Simulation summary

HSE06 hybrid DFT run on ThPb2XeO4 (#123) finished: calculated E_gap = 3.15 eV
HSE06 hybrid DFT run on LiSrNbO4 (I-4) finished: calculated E_gap = 6.48 eV
diffusion Monte Carlo on cohesion (with LDA's fixed nodes) run on BeB2 (#216) finished: diffusion Monte Carlo cohesive energy = 5.10 eV/atom
DFT (PBE) run on bcc Fe finished: formation enthalpy = 0.00 eV/atom
r2SCAN meta-GGA run on CdPt2Lu (#139) finished: crystal density = 15.60 g/cm3, decomposition energy ΔEd (compound minus competing phases) = 16 meV atom⁻¹, cohesive energy (E_coh) = 5.12 eV/atom, density of states at the Fermi level = 0.30 per eV per atom
r2SCAN meta-GGA run on KRbS (#129) finished: cell volume per atom = 33.8 A^3/atom
r2SCAN meta-GGA run on Re2Mn3O12 (#148) finished: magnetization M = 0.00 Bohr magnetons per atom
r2SCAN meta-GGA run on Ni3Mg5Sb (#21), spin-unpolarized finished: cell volume per atom = 16.8 A^3/atom
r²SCAN+U run on NiCs3GeO5 (#9) finished: formation enthalpy = -1.64 eV/atom
r²SCAN+rVV10 run on Zn2HgCl6 (#21) finished: formation enthalpy = -1.20 eV/atom
an optimally tuned hybrid with spin-orbit coupling run on Li2Al2SeS3 (Pc) finished: calculated E_gap = 6.07 eV
DFT (PBE) run on Ni2TiMgSb2 (#160) finished: formation enthalpy = -0.54 eV/atom
r²SCAN+rVV10 run on Fe2ON (#8) finished: crystal density = 5.27 g/cm3, cohesive energy (E_coh) = 5.13 eV/atom
r2SCAN meta-GGA run on RuCrSr2O6 (#123) finished: maximum local magnetic moment = 2.11 μB, energetic preference for ferromagnetism over the lowest-lying alternative ordering = -255 meV per magnetic atom
r2SCAN meta-GGA run on UO3 (#47) finished: calculated smallest valence-to-conduction band separation at the same k-point = 1.94 eV [expt.: UO3 (P21): band gap 2.17 eV (experimental value quoted from Idriss)]
DFT (PBE) run on Sc3Pt4Al4 (Immm) finished: crystal density = 8.70 g/cm3, decomposition energy ΔEd (compound minus competing phases) = 77 meV atom⁻¹, cohesive energy (E_coh) = 5.43 eV/atom, density of states at the Fermi level = 0.65 per eV per atom
r2SCAN meta-GGA run on CuPb4O5 (#12) finished: formation enthalpy = -1.10 eV/atom
r2SCAN meta-GGA run on Cu4ScB (#160) finished: crystal density = 7.26 g/cm3, decomposition energy ΔEd (compound minus competing phases) = 236 meV atom⁻¹, cohesive energy (E_coh) = 4.37 eV/atom, density of states at the Fermi level = 0.09 per eV per atom
r²SCAN+rVV10 run on Tl2NaO2Cl3 (#59) finished: formation enthalpy = -1.18 eV/atom
r2SCAN meta-GGA run on MgGeO3 (#161) finished: K0 = 205 GPa [expt.: bulk modulus 213 GPa (powder, X-ray diffraction in a diamond-anvil cell to 10 GPa)]
r²SCAN+rVV10 run on La3ThPSe5 (P21/m) finished: magnetization M = 0.00 Bohr magnetons per atom
DFT (PBE) run on MnNiLi2O4 (#1) finished: maximum local magnetic moment = 2.45 μB, magnetization = 0.51 T, energetic preference for ferromagnetism over the lowest-lying alternative ordering = -33 meV per magnetic atom
r2SCAN meta-GGA run on Mn5Li6O8 (#5) finished: crystal density = 3.69 g/cm3, decomposition energy ΔEd (compound minus competing phases) = 36 meV atom⁻¹, cohesive energy (E_coh) = 4.47 eV/atom
HSE06 with spin-orbit coupling run on As2SeS (#7) finished: calculated E_gap = 1.22 eV
r²SCAN+D4 run on Nb3I8 (#156) finished: formation enthalpy = -0.66 eV/atom
DFT (PBE) run on Si4H (P2/m) finished: calculated E_gap = 1.13 eV [expt.: Si0.8H0.2 (alloy, amorphous): optical gap 1.92 eV (film, a-Si:H, 20 at.% H, reactively sputtered)]
r²SCAN+U+rVV10 run on WF4 (#69) finished: crystal density = 6.89 g/cm3, decomposition energy ΔEd (compound minus competing phases) = 40 meV atom⁻¹
HSE06 hybrid DFT run on Rb2Ag2SiS4 (Fddd) finished: calculated E_gap = 3.51 eV
r2SCAN meta-GGA run on IrCoMnSi (#216) finished: cell volume per atom = 12.4 A^3/atom
r2SCAN meta-GGA run on delta′-Ti2N finished: critical shear strain γc at peak stress = 30 %, (001)[100] ideal shear strength = 29.7 GPa
r²SCAN+rVV10 run on AuTlBr4 (#12) finished: magnetization M = 0.00 Bohr magnetons per atom
r2SCAN meta-GGA run on MnLa2Ge6 (#38) finished: calculated E_gap = 0.00 eV